Simulation summary

According to r2SCAN+rVV10, Li6NiCl8 (space group Fm-3m) has a compression modulus of 34 GPa.

According to r²SCAN, Sr2Sc2(B2O5)(BO3)2 (space group P-1) has a V/N of 11.6 Å³/atom. Experimentally, Sr2Sc2(B2O5)(BO3)2 (P-1) has a volume of 11.60 Å³/atom (diffraction).

According to r²SCAN, Ca3LaN3 (space group Pm-3m) has a heat of formation of -0.96 eV per atom.

At the r²SCAN level, NaLiScF5 (space group Cmc2_1) shows a ρ of 2.54 g cm⁻³, an energy relative to competing phases of 51 meV/atom and an E_coh of 5.02 eV per atom.

According to r2SCAN+rVV10, CsPbGdS4 (space group P21) has a net magnetic moment μ of 0.00 μB/atom.

At the r²SCAN level, YRhIr (space group Cmcm) (spin polarisation off) shows a compression modulus of 190 GPa.

At the r²SCAN level, KTcO(PO4) (space group C2/c) shows a ρ of 4.11 g cm⁻³, an energy relative to competing phases of 37 meV/atom and an E_coh of 5.21 eV per atom.

At the HSE06 level, LuSF (space group P4/nmm) shows a calculated band gap of 2.30 eV.

According to r2SCANh, CaHfO3 (space group R-3) has a calculated band gap of 6.51 eV.

At the r²SCAN level, Ca2Pd6Cd11 (space group R-3m) shows a heat of formation of -0.39 eV per atom.

At the r2SCAN+U+rVV10 level, Fe2OCl4 (space group C2/c) shows a V/N of 24.6 Å³/atom.

According to r2SCAN+rVV10, orthorhombic ZnSiN2 has a net magnetic moment μ of 0.00 μB/atom.